DFT results

Cu2 Hg1 Sn1 Te4 (space group I-42m, tetragonal) by HSE06+D3 → theoretical minimum direct band gap 0.56 eV, theoretical fundamental gap including spin–orbit effects 0.29 eV, mass per unit volume 6.90 g/cc, formation energy with respect to competing phases -8 meV per atom [observed: density 6.81 g/cm³ (tetragonal, calculated from X-ray cell)]
Cu1 Gd2 Rb1 Se4 (space group Cmcm, orthorhombic) by HSE → theoretical minimum direct band gap 1.87 eV
Al1 N2 Y1 (space group Pna2_1, orthorhombic) by HSE → theoretical minimum direct band gap 3.59 eV
F9 Nb3 Rb2 (space group C2/m, monoclinic) by HSE → theoretical minimum direct band gap 2.24 eV
SnIrSe (space group P21/c) by r2SCANh → theoretical minimum direct band gap 1.47 eV, theoretical fundamental gap including spin–orbit effects 0.99 eV, mass per unit volume 10.72 g/cc, formation energy with respect to competing phases 2 meV per atom
BiMnO(AsO4) (space group P-1) by HSE → theoretical minimum direct band gap 3.50 eV
C1 S1 Y2 (space group R-3m, rhombohedral) by HSE → theoretical minimum direct band gap 0.75 eV, theoretical fundamental gap including spin–orbit effects 0.43 eV, mass per unit volume 4.87 g/cc, formation energy with respect to competing phases -45 meV per atom
Al2 In1 N3 (space group P6_3mc, hexagonal) by HSE → theoretical minimum direct band gap 2.48 eV
In4Sb3As (space group I-42m) by HSE → theoretical minimum direct band gap 0.30 eV, theoretical fundamental gap including spin–orbit effects 0.07 eV
double perovskite Ba2MnWO6 (space group Fm-3m, cubic) by r2SCANh → theoretical minimum direct band gap 2.77 eV, theoretical fundamental gap including spin–orbit effects 2.76 eV, mass per unit volume 7.36 g/cc, formation energy with respect to competing phases -60 meV per atom
Ga1 In1 O4 Zn1 (space group Imma, orthorhombic) by HSE → theoretical minimum direct band gap 3.38 eV [observed: Ga1 In1 O4 Zn1 (R-3m): band gap 3.27 eV (powder, optical gap)]
Be1 Te2 Zn1 (space group P-4m2, tetragonal) by HSE → theoretical minimum direct band gap 2.82 eV, theoretical fundamental gap including spin–orbit effects 2.26 eV
Ag2 Cu1 Sb1 Te4 (space group I-4, tetragonal) by HSE → theoretical minimum direct band gap 0.11 eV
In2 S4 Zn1 (space group I-4, tetragonal) by HSE → theoretical minimum direct band gap 2.65 eV, theoretical fundamental gap including spin–orbit effects 2.62 eV [observed: In2 S4 Zn1 (hexagonal, P63mc): optical gap 2.44 eV (powder, hydrothermal flower-like particles about 1 um across, approximate value, UV-vis diffuse reflectance); In2 S4 Zn1 (phase not stated): optical gap 2.43 eV (powder, direct, hydrothermal microspheres, UV-Vis DRS Tauc plot)]
Bi6 O16 P2 Ti1 (space group C2, monoclinic) by HSE → theoretical minimum direct band gap 4.06 eV
Cu2 Hg1 S2 Se2 Sn1 (space group C2, monoclinic) by HSE → theoretical minimum direct band gap 0.53 eV, theoretical fundamental gap including spin–orbit effects 0.50 eV
Co3 Li2 Nb1 O8 (space group P4_332, cubic) by HSE → theoretical minimum direct band gap 3.93 eV
Ba1 O2 Sn1 (space group Pmmn, orthorhombic) by HSE → theoretical minimum direct band gap 2.15 eV, theoretical fundamental gap including spin–orbit effects 2.10 eV
ordered In0.5GaAl0.5O3 (space group C2/c, monoclinic) by HSE → theoretical minimum direct band gap 3.86 eV, theoretical fundamental gap including spin–orbit effects 3.82 eV
B1 K1 Li2 O3 (space group Pmmn, orthorhombic) by HSE → theoretical minimum direct band gap 6.00 eV
L-Mg2NF by r²SCAN → theoretical minimum direct band gap 3.01 eV
Ag2 Cu1 Sb1 Se4 (space group I-4, tetragonal) by HSE → theoretical minimum direct band gap 0.28 eV, theoretical fundamental gap including spin–orbit effects 0.22 eV
chalcopyrite AgGaS2 (space group I-42d, tetragonal) by HSE → theoretical minimum direct band gap 2.23 eV, theoretical fundamental gap including spin–orbit effects 2.22 eV, mass per unit volume 4.61 g/cc, formation energy with respect to competing phases -91 meV per atom [observed: band gap 2.55 eV (chalcopyrite), band gap 2.62 eV (298 K), density 4.72 g/cm³ (chalcopyrite, X-ray)]
Al2 O7 Sb2 Sr1 (space group R-3, rhombohedral) by HSE → theoretical minimum direct band gap 4.75 eV